DFT results

Cs2NaZnF6 (space group Fm-3m), at 4 GPa by HSE06 hybrid DFT → lowest ω_opt(Γ) (< 0 if imaginary) -271.2 cm-1
orthorhombic TiAgZnIn (space group Cmm2) by WC → electronic density of states near the Fermi level (within about 0.4 eV) 0.580 states/eV per atom
tetragonal VPt (space group P4/mmm), +1.5% isotropic strain within the (100) plane by OFR2 → average volume per atom 14 Å³/atom; vs observed: unstrained VPt (P4/mmm): volume = 14.08 Å³/atom (diffraction)
WTaGe2Si2 (space group Cm) by SevenNet-0 (machine-learned potential) → average volume per atom 15 Å³/atom
tetragonal Cd3Sn2SeTe4 (space group I4mm) by r2SCAN meta-GGA → electronic density of states near the Fermi level (within about 0.2 eV) 0.153 states/eV per atom
cubic NbO2 (space group Pa-3) by MACE-MPA-0 (machine-learned potential) → average volume per atom 11 Å³/atom; vs observed: NbO2 (I41/a): volume = 11.71 Å³/atom (diffraction)
rhombohedral GaAl3BP5 (space group R3m), in the GaAl3BAs5 lattice by DFT (PBEsol) (remark: without LO-TO splitting) → highest Γ-point phonon frequency 659 cm-1
cubic ZnTiF6 (space group Fm-3m) by HSE06 hybrid DFT → bulk modulus 91 GPa